1. Hf$_7$TiC$_2$N$_2$ in Pmm2: LDA N(E) within ~0.4 eV of E$_F$ 0.527 states/eV per atom
2. Au$_3$In in I4/mmm: r2SCAN average volume per atom 18.4 Å³/atom; vs measured: Au3In (Pmmn): volume = 17.98 Å³/atom (diffraction)
3. TlSe-type In$_{0.5}$Ga$_{0.5}$Se, at 1 GPa: r2SCAN relative change in volume ΔV/V$_0$ -3.141 %
4. Ti$_2$Nb$_2$CrN$_5$ in R-3m, R-3m order with 14% unlike pairs: MACE-MPA-0 (machine-learned potential) relative energy vs. the R-3m ordering with 29% heteroatomic pairs 17.03 meV atom⁻¹
5. MoMnSe$_4$ in C2/m: PBEsol+DMFT largest long-lived d-shell local moment in the paramagnetic state 2.797 μB, maximum equal-time d-shell moment 3.128 μB
6. ScSi2 in Cmcm: r2SCAN maximum distance from Sc to its first-shell neighbors 2.931 Å
7. YZrSbO$_6$ in P312: HSE06 (remark: doubtful: it includes the strain energy of another functional's geometry) E$_f$ -2.83 eV per atom
8. Li$_2$SnF$_6$ (lithium hexafluorostannate) in P321: PBEsol ε(0) 7.6